First-principles data

## PtCo₃Al₄ in P4/mmm, +1.5% strain along [110], no Poisson relaxation
DFT (r2SCAN) results
average nearest-neighbour interatomic distance: 2.479 angstrom
shortest Pt–neighbor distance in the first coordination shell: 2.679 angstrom
distance from platinum to the furthest atom in its first coordination sphere: 2.822 angstrom

## double perovskite Ba₂ZnWO₆
DFT-PBEsol results
incompressibility: 143 GPa

## NbIr₂Ru in Cmcm
MACE-MPA-0 (machine-learned potential) results
remark: without LO-TO splitting
top zone-centre optical mode: 209 cm^-1

## Lu₂S₃ in R3̄m
MGGAC results
m_e*: 0.61 mₑ

## trirutile Ta₂VO₆
DFT (LDA) results
remark: not the ground state
total magnetic moment per atom: 0.33 μB/atom

## BaMn₂F₆ in P3̄1m
DFT-PBEsol results
remark: doubtful
hole effective mass m_h* harmonically averaged over directions: 6.785 mₑ

## ZnN₆ in P2₁/c
rev-vdW-DF2 results
formation energy per atom: 0.33 eV per atom
observed: ZnN6 (phase not stated): formation enthalpy = 52 kcal/mol (298.15 K)

## bixbyite In₂O₃
hybrid DFT (HSE06) results
calculated energy gap: 2.57 eV
observed: band gap = 2.9 eV (cubic bixbyite, indirect)

## Ta₄Ir₅Bi₅ in I4̄
DFT-PBEsol results
formation energy per atom: -0.14 eV per atom

## 6R-TaSe₂, biaxially strained by +1% in the (0001) plane
DFT (LDA) results
calculated energy gap: 0.00 eV
observed: unstrained TaSe2 (P63/mmc): band gap = 0 eV (a metal, no gap)

## V4SSe6Te in Cm, on the lattice of Mo4SSe6Te
r2SCAN+D3(BJ) results
electronic density of states near the Fermi level (within about 0.4 eV): 0.259 states/eV per atom
electron spin polarization in an energy window around E_F: -24.78 %
highest spin moment of any atom: 1.118 Bohr magnetons

## BaRu2Ge2 in Fddd, +1.5% biaxial strain in the (010) plane
PBEsol+DMFT results
maximum long-time d-shell magnetic moment in the paramagnetic phase: 0.067 Bohr magnetons
maximum equal-time d-shell moment: 1.432 Bohr magnetons
mass enhancement factor: 1.132

## roquesite (CuInS₂), +2% strain applied along the [100] axis
hybrid DFT (HSE06) results
calculated E_g (direct): 1.178 eV
observed: unstrained CuInS2 (tetragonal, I-42d): band gap = 1.5 eV (direct)

## Cu₂MoCl₆ in R3̄, biaxially strained by +1.5% in the (0001) plane
r2SCAN+D3(BJ) results
(0001) out-of-plane strain: -0.554 %

## PbCdTe₂ in Amm2
SCAN results
electronic density of states near the Fermi level (within about 0.2 eV): 0.148 states/eV per atom

## Co₃CuAl₄ in P4/mmm
DFT-PBEsol results
average volume per atom: 11.6 Å3/atom

## TaWIrNi₅ in Amm2
DFT-PBEsol results
average volume per atom: 12.2 Å3/atom

## ZnAlSbSe in R3m
DFT (r2SCAN) results
θ_D^el: 285.0 K

## CdHg2Zn3Se6 in Pmm2
vdW-DF-cx results
calculated energy gap: 0.31 eV

## RuWO5 in Amm2, +1.5% biaxial strain in the (100) plane
HSE03 results
calculated energy gap: 0.00 eV

## ordered Zn₀.₈₇₅Hg₀.₁₂₅Se₀.₈₇₅Te₀.₁₂₅ in P3m1, -1% strain applied along the [0001] axis
hybrid DFT (HSE06) results
average transverse strain: 0.254 %

## CsCuGeF₆ in P312
PBE0 results
calculated E_g (direct): 3.917 eV

## COS in R3m, 3 GPa
DFT (LDA) results
softest optical mode frequency at q = 0 (negative if unstable): 162.7 cm^-1

## HfIr₇ in Fm3̄m
GFN1-xTB (tight binding) results
softest optical mode frequency at q = 0 (negative if unstable): 61.15 cm^-1